compound; symmetry; case; functional; remark; highest optical phonon frequency at Γ [cm⁻¹]; expt.
YReIr2Si2; Cmmm; -; PET-OMat-S (machine-learned potential); without LO-TO splitting; 457; -
TaWCo6; P-6m2, no. 187; -; PET-OMat-S (machine-learned potential); without LO-TO splitting; 290; -
WGeSi; Cm, no. 8; -; SevenNet-l3i5 (machine-learned potential); without LO-TO splitting; 438; -
InPS4; I-4; -; DFT-LDA; without LO-TO splitting; 545; -
GeSe; -; 2D sheet, uniaxial strain ε_xx = +0.75%, x ∥ shortest lattice vector; DFT (PBEsol); without LO-TO splitting; 237; -
ordered In0.5Al0.5Sb; P3m1, no. 156; -; DFT (PBEsol); without LO-TO splitting; 305; -
RbOH; Cmcm, no. 63; +2% biaxial strain parallel to (001), zero out-of-plane strain; PET-OMat-S+D3(BJ) (machine-learned potential); without LO-TO splitting; 3716; -
CrNbS4; P-6m2, no. 187; at 6 GPa; rVV10; "doubtful; without LO-TO splitting"; 450; -
hexagonal ZnSe; -; -1.5% (0001) biaxial strain; DFT (PBEsol); without LO-TO splitting; 219; unstrained ZnSe (zincblende, F-43m): highest zone-centre phonon = 207 cm⁻¹ (Raman scattering)
GeHf5N8; Pm, no. 6; -; PET-MAD-S 1.6 (machine-learned potential); without LO-TO splitting; 865; -
Cu2AuAl; Fm-3m; -; DFT (r2SCAN); without LO-TO splitting; 240; -
ordered Hf0.5Zr0.5N; P-6m2, no. 187; uniaxially strained by +1.2% along [0001]; PET-MAD-S 1.6 (machine-learned potential); without LO-TO splitting; 631; -
ScGaO3; R3c, no. 161; in the unit cell of InGaO3; DFT (PBE); without LO-TO splitting; 584; -
cubic perovskite KSnI3; -; at 2 GPa; DFT (r2SCAN); "doubtful: the k-mesh, or the interpolation on it, may be too coarse; without LO-TO splitting"; 85; -
TiNbC; R3m; -; MACE-MPA-0 (machine-learned potential); without LO-TO splitting; 564; -
ordered AlAs0.5Sb0.5; R3m, no. 160; uniaxially strained by -4.5% along [0001]; DFT (PBEsol); without LO-TO splitting; 372; -
trigonal Te; P3121; -1% biaxial strain in the (0001) plane; DFT (r2SCAN); without LO-TO splitting; 142; unstrained Te (trigonal, P3121): highest zone-centre phonon = 140 cm⁻¹ (300 K, Raman scattering)
MgBi; P-6m2; -2% biaxial strain in the (0001) plane; DFT (PBEsol); without LO-TO splitting; 199; -
ordered Sn0.5Ge0.5Pb3; Amm2, no. 38; -; MACE-MPA-0 (machine-learned potential); "doubtful: it relaxed to a cell whose proportions differ from the given one's by over 8%; without LO-TO splitting"; 155; -
PdAgCu2; P4/mmm; -; DFT (PBE); without LO-TO splitting; 231; -
CuAu-I ordered Ga0.5In0.5As; -; -; DFT-LDA; without LO-TO splitting; 245; -
PdNiSi2; P21/m, no. 11; -; SevenNet-l3i5 (machine-learned potential); without LO-TO splitting; 364; -
NaCuH2O2; C2; -; MACE-MPA-0+D3(BJ) (machine-learned potential); without LO-TO splitting; 3461; -
orthorhombic LiInS2; -; [100], [010] shear strain component = +2.25%; MACE-MPA-0 (machine-learned potential); without LO-TO splitting; 371; unstrained LiInS2 (Pna21): highest zone-centre phonon = 400.4 cm⁻¹ (single crystal, polarized infrared reflectivity fit)
SiC; Amm2, no. 38; +3% (001) biaxial strain; Tersoff (force field); "doubtful: the result may have an error that comes from the set-up or the analysis; without LO-TO splitting"; 1560; unstrained SiC (3C (zinc blende), F-43m): highest zone-centre phonon = 797.5 cm⁻¹ (292 K, FTIR reflectance)
Ge2Al2S5; P-3m1, no. 164; -; DFT-LDA; without LO-TO splitting; 425; -
WSe2; -; 2D sheet; DFT (PBE); without LO-TO splitting; 299; -
ZrSi2C2Sn; Imm2, no. 44; -; MACE-MPA-0 (machine-learned potential); without LO-TO splitting; 661; -
wurtzite AlSb; P63mc; +4.5% shear strain between [1-100] and [0001]; DFT (PBEsol); without LO-TO splitting; 318; unstrained AlSb (F-43m): highest zone-centre phonon = 319 cm⁻¹ (infrared reststrahlen reflectivity)
Ca3GeAs; Pm-3m, no. 221; -; DFT (PBE); without LO-TO splitting; 304; -
Li2MgIn; Fm-3m, no. 225; -; DFT (PBE); without LO-TO splitting; 323; -
GaAlN2; R-3m; -; DFT (PBE); without LO-TO splitting; 665; -